| Formula | Space group | Functional | Enthalpy of formation [eV/atom] | experiment |
|---|---|---|---|---|
| RbBrF | I4/mmm | r2SCAN+rVV10 | -1.98 | - |
| V7Pt | Pm-3 | r²SCAN | -0.27 | - |
| tetragonal ZrOS | P4/nmm | HSE06 | -2.67 | - |
| ZnSbAsO6 | P312 | HSE06 | -1.33 | - |
| ZrSn2S6 | P21/m | r²SCAN | -0.91 | - |
| two-layer pseudowollastonite (CaSiO3) | - | HSE06 | -3.12 | formation enthalpy = -1628 kJ/mol, or -3.375 eV/atom (298 K, Kubaschewski's thermochemical tables) |
| TlInSn2S4 | P2/m | r2SCAN+rVV10 | -0.45 | - |
| Sr2Zn2Br | P63/mmc | GGA-PBEsol | -0.80 | - |
| half-Heusler FeTiTe | - | r²SCAN | -0.41 | - |
| rock-salt VC | Fm-3m | r²SCAN | -0.53 | formation enthalpy = -101.78 kJ/mol (298 K) |
| CaPdIn2 | Cmcm | r²SCAN | -0.71 | - |
| ilmenite-type CuVO3 | R-3 | r²SCAN | -1.92 | - |
| Hf3N | R-3c | r²SCAN | -1.03 | - |
| W3O6(BO3)2 | P1 | r²SCAN | -2.34 | - |
| ThNBr | P4/nmm | r²SCAN | -2.24 | - |
| AlSn2TaO8 | P2 | r²SCAN | -2.49 | - |